At the AM05 level, Cr3Au [Pm-3n] shows a volume per atom of 12.6 Å³/atom.
At the r2SCAN+D3(BJ) level, C₂₆H₁₂Cl₄GaTe₁₄ [P2₁/m, monoclinic] shows a ΔE_f of 0.22 eV/atom.
At the BLYP level, In₂SbSe [R3̄m, rhombohedral] shows a calculated band gap E_g of 0.00 eV.
According to rev-vdW-DF2, SnZrHf₂S₈ [P1, triclinic] has a harmonic average of the effective mass of holes over crystal directions of 0.697 mₑ.
At the DFT-PBEsol level, Sn₂PbBaO₆ [P4/mmm, tetragonal] shows a volume per atom of 13.7 Å³/atom.
At the vdW-DF2 level, Ce₃Te₄ [I4̄3d, cubic] (remark: doubtful: it includes the strain energy of another functional's geometry) shows a ΔE_f of -1.31 eV/atom. Experiment gives it a formation enthalpy of -1140 kJ/mol (calorimetry).
According to OFR2, Sb2Te3 [R-3m] (-0.75% biaxial strain in the (10-10) plane) has a mean density of states in a window of roughly ±0.2 eV centred on E_F of 0.299 states/eV per atom.
At the PET-OMat-S (machine-learned potential) level, B2 ruthenium monosilicide shows a ΔE_f of -0.62 eV/atom. In experiments on RuSi (phase not stated), the formation enthalpy is -67 kJ/mol (298 K).
At the DFT-r2SCAN level, Cd₄PdCa₅ [P4/mmm, tetragonal] shows a calculated band gap E_g of 0.00 eV.
At the DFT-HSE06 level, CaIrSiSn [Cmc2₁, orthorhombic] (2 GPa) shows a volume per atom of 20.4 Å³/atom.
At the DFT (LDA) level, Cs4RhO4 [C2/m] shows a calculated band gap E_g of 0.27 eV.
At the rVV10 level, C22H14 [P-1] (at 0.5 GPa) shows a volume per atom of 8.8 Å³/atom. Experiment gives C22H14 (P-1) at ambient pressure a volume of 9.68 Å³/atom (293 K, diffraction).
According to MACE-MPA-0 (machine-learned potential), Co₅Ge [P3̄m1, trigonal] (10 GPa) has a volume per atom of 10.9 Å³/atom.
According to r2SCAN+D3(BJ), WV3S4Se2Te2 [P3m1] has a crystal density of 6.050 g/cm³, a mean distance to the closest neighbouring atom of 2.469 angstrom, a lattice parameter a of 3.300 angstrom, a c-axis lattice parameter of 51.09 angstrom and a mean V-site bond distance (CN = 6) of 2.506 angstrom.
At the rVV10 level, C₁₆H₂₂S₈ [P1̄, triclinic] shows a calculated minimum direct band gap of 0.878 eV.
According to DFT-r2SCAN, Al₂LiIO₆ [R3, rhombohedral] has a volume per atom of 10.0 Å³/atom.
According to DFT-r2SCAN, Mo₂Cr₄Nb [R3̄m, rhombohedral] (keeping the VCr₄Mo₂ lattice) has a mean density of states in a window of roughly ±0.2 eV centred on E_F of 0.579 states/eV per atom.
According to B3PW91, Ca₄TeSF₄ [Cmmm, orthorhombic] (ε = +2.4% along [010], all other strain components zero) has an optical absorption threshold at 10 per micron of 4.371 eV, a spectral reflectance at 589 nm of 11.77 %, a refractive index n (λ = 589 nm) of 2.044, an extinction coefficient k at 589 nm of 0.000, a refractive index n (λ = 193 nm) of 2.774 and an extinction coefficient k at 193 nm of 1.626.
According to SevenNet-0 (machine-learned potential), NiFeAs [P6̄2m, hexagonal] has a G_VRH of 16.19 GPa, a Young's modulus (Voigt–Reuss–Hill average) of 46.36 GPa, a stiffness matrix element C11 of 163.8 GPa, a stiffness matrix element C12 of 120.4 GPa, a stiffness matrix element C13 of 84.92 GPa and a stiffness matrix element C33 of 128.9 GPa.
At the DFT-HSE06 level, CdZnMg₂O₄ [C2/m, monoclinic] (keeping the Mg₂ZnGeO₄ lattice) shows an optical absorption threshold at 10 per micron of 4.571 eV, a spectral reflectance at 589 nm of 9.784 %, a refractive index n (λ = 589 nm) of 1.910, an extinction coefficient k at 589 nm of 0.000, a refractive index n (λ = 193 nm) of 2.115 and an extinction coefficient k at 193 nm of 0.453.
At the DFT-r2SCAN level, InCu₂ [I4/mmm, tetragonal] shows a volume per atom of 14.8 Å³/atom.
According to WC, HgLi₂SiSe₄ [I4̄2m, tetragonal] has a ΔE_f of -0.77 eV/atom.
At the rev-vdW-DF2 level, GaSrSiH [P3m1, trigonal] ((101̄0) plane strained biaxially by +2.4%) shows an E(ε) − E(0) of 6.882 meV/atom and an average in-plane stress (tensile positive) of 2.426 GPa.
At the DFT (LDA) level, Ag₂MgF₈ [I422, tetragonal] (remark: doubtful) shows a harmonic average of the effective mass of holes over crystal directions of 2.217 mₑ.
At the DFT-PBEsol level, LiNa₂AsSe₄ [I4̄, tetragonal] shows an electron effective mass m* of 1.04 mₑ.
According to DFT (LDA), carbon diselenide [Pbcn, orthorhombic] has a calculated minimum direct band gap of 2.254 eV.
According to DFT-r2SCAN, Ti₃HfC₃Si [R3m, rhombohedral] (+0.5% [0001] uniaxial strain) has a calculated band gap E_g of 0.00 eV.
According to TM, Cd2Zn3Se3Te2 [R3m] (on the lattice of Hg2Zn3Se3Te2) has a calculated minimum direct band gap of 0.151 eV.
According to DFT-r2SCAN, β-quartz silicon dioxide (+0.8% [0001] uniaxial strain) (remark: doubtful) has a harmonic average of the effective mass of holes over crystal directions of 2.631 mₑ.
At the PET-OMat-S (machine-learned potential) level, IrFe5 [C2/m] shows a lowest q = 0 optical phonon frequency ν_opt (minus sign if imaginary) of 115.9 1/cm.
According to DFT-r2SCAN, cesium uranyl bromide [C2/m, monoclinic] (remark: doubtful) has a harmonic average of the effective mass of holes over crystal directions of 2.356 mₑ.
At the HSE12 level, In₂SSe₂ [P3̄m1, trigonal] shows a calculated band gap E_g of 1.12 eV.